SevenNet-l3i5 (machine-learned potential) predicts that Al2In2N3P in P3m1 has an average volume per atom of 14.7 Å3/atom. mBEEF predicts that NaLuSe2 in R-3m has an average volume per atom of 24.3 Å3/atom. LDA predicts that InHg2CuSe4 in I-42m has an average volume per atom of 25.5 Å3/atom. HSEsol predicts that NiBa2TeO6 in Fm-3m (remark: not the ground state) has an average volume per atom of 12.9 Å3/atom. In experiments on NiBa2TeO6 (R-3m), the volume is 13.87 Å³/atom (diffraction). AM05 gives TiIr in P4/mmm an average volume per atom of 14.5 Å3/atom. Experiment gives it a volume of 14.74 Å³/atom (diffraction). PBEsol predicts that InTl3Ba4As4 in Cm has an average volume per atom of 32.6 Å3/atom. r²SCAN gives ZrYAs in P4/nmm an average volume per atom of 22.4 Å3/atom. PBEsol predicts that rock-salt indium arsenide (-1% biaxial strain in the (001) plane) has an average volume per atom of 22.2 Å3/atom. Measurements on unstrained InAs (F-43m) find a volume of 27.79 Å³/atom (diffraction). r²SCAN predicts that ZnAl3Ru6Ta2 in I4mm has an average volume per atom of 14.2 Å3/atom. r²SCAN gives GeC in R-3m (+1.5% biaxial strain in the (10-10) plane) an average volume per atom of 12.7 Å3/atom. PET-MAD-S 1.6 (machine-learned potential) predicts that TiVW6 in P4/mmm has an average volume per atom of 15.6 Å3/atom. AM05 predicts that TaSi2C3 in P3m1 (+1% uniaxial strain along [0001]) has an average volume per atom of 11.7 Å3/atom. r²SCAN+D3(BJ) gives TiZrHfTe3S3 in P1 an average volume per atom of 26.3 Å3/atom. PET-MAD-S 1.6 (machine-learned potential) predicts that Zn2AuRu in Fm-3m has an average volume per atom of 14.1 Å3/atom. r²SCAN+SOC predicts that ordered Sn0.6Ge0.4 in Imm2 has an average volume per atom of 30.1 Å3/atom. WC predicts that LiNaKCsTe2 in Pmm2 has an average volume per atom of 34.9 Å3/atom. r²SCAN gives EuLaPo2 in P4/mmm an average volume per atom of 37.0 Å3/atom. r²SCAN gives 1T-cobalt ditelluride an average volume per atom of 23.1 Å3/atom. Experimentally, CoTe2 (Pnnm) has a volume of 21.60 Å³/atom (diffraction). HSE06 gives AlCuSeTe in I212121 an average volume per atom of 24.8 Å3/atom. PET-OMAD-S (machine-learned potential) gives cesium tribromide in P-1 an average volume per atom of 44.8 Å3/atom. HSE06+D3(BJ) gives NbOIBr2 in C2 an average volume per atom of 27.0 Å3/atom. r²SCAN+SOC predicts that YOs2GeAs in I4mm has an average volume per atom of 17.7 Å3/atom. r²SCAN gives cadmium indium telluride in I4/m an average volume per atom of 36.5 Å3/atom. When CdIn2Te4 (I-4) is measured, the volume is 34.10 Å³/atom (diffraction). PBEsol predicts that RhFeBaP2 in I-4m2 has an average volume per atom of 18.3 Å3/atom. HSEsol predicts that Sc3AsS2 in Immm has an average volume per atom of 18.0 Å3/atom. PBEsol predicts that ordered Cd0.25Zn0.75S in P-43m has an average volume per atom of 20.5 Å3/atom. HSE06 gives Cu5RhPt2 in I4/mmm an average volume per atom of 13.1 Å3/atom. PBEsol gives Al2CaSe4 in I-4 an average volume per atom of 25.3 Å3/atom. PET-OMAD-S (machine-learned potential) predicts that AlNiGe in F-43m (at 4 GPa) has an average volume per atom of 14.0 Å3/atom. GAM predicts that InS in I4/mmm has an average volume per atom of 30.8 Å3/atom. When InS (Pnnm) is measured, the volume is 23.29 Å³/atom (diffraction). optB88-vdW predicts that HfPt2Au in P4/mmm has an average volume per atom of 17.2 Å3/atom. PBEsol predicts that Al2B3N5 in R3m (at 5 GPa) has an average volume per atom of 7.5 Å3/atom.